First-principles data

| Compound | Space group | Theory | Remark | Result | experiment |
|---|---|---|---|---|---|
| CaCuO₇P₂ | P2₁/c, no. 14 | DFT (LDA) | - | volume per atom 11.2 Å3/atom | volume 11.77 Å³/atom (diffraction) |
| rock-salt CaS | Fm-3m | vdW-DF3-opt2 | without LO-TO splitting | ω_max(Γ) 234 cm-1 | highest zone-centre phonon 229 cm⁻¹ (single crystal, infrared reflection) |
| mullite-type Bi₂Fe₄O₉ | - | RPBE | - | theoretical minimum direct energy gap 0.91 eV | Bi2Fe4O9 (Pbam): smallest direct gap 2.8 eV (film, optical) |
| F₃MnNa | Pnma, no. 62 | PBE+U | - | ΔE_f -3.00 eV/atom | - |